{"compound": "RbPb₂Br₅", "space_group": "I4/mcm", "method": "r2SCAN+D3", "computed minimum direct energy gap [eV]": 3.52, "lab value": "optical gap 3.51 eV (tetragonal layered, powder, optical absorption spectroscopy)"}
{"compound": "Cs₂CdGe₃S₈", "space_group": "P2₁2₁2₁", "method": "PBE+D3", "E_form [eV/atom]": -0.74}
{"compound": "pyrite-type manganese ditelluride", "method": "LAK", "computed minimum direct energy gap [eV]": 0.58}
{"compound": "Co2SiO4", "space_group": "Pnma", "method": "rVV10", "computed minimum direct energy gap [eV]": 0.20}
{"compound": "V₂CAs MAX phase", "method": "r2SCAN0", "total magnetic moment per atom [μ_B/atom]": 0.00}
{"compound": "CdI2-type MgI2", "space_group": "P-3m1", "method": "PBE+D3", "E_form [eV/atom]": -1.07, "lab value": "formation enthalpy -364.1 kJ/mol (quoted from a thermochemical compilation)"}
{"compound": "CsNbB₂O₆", "space_group": "Pmn2₁", "system": "r2SCAN-optimized structure", "method": "r2SCAN0", "computed Eg [eV]": 5.92}
{"compound": "Sc2Al", "space_group": "P63/mmc", "method": "PBEsol", "spin moment of scandium [Bohr magnetons]": 0.00}